hexagonal Ce1 Cu1 Ge1 (P6₃/mmc) by HSE06 -> DOS within ~0.4 eV of EF 0.210 states/eV per atom, degree of spin polarisation around EF 30.35 %, maximum atom-resolved spin moment 0.993 μB; vs expt.: ordered moment = 1.11 μB (for Ce, 1.5 K, neutron powder diffraction)
tetragonal Au1 Co2 Hf5 (I4/mcm) by HISS -> DOS within ~0.4 eV of EF 0.599 states/eV per atom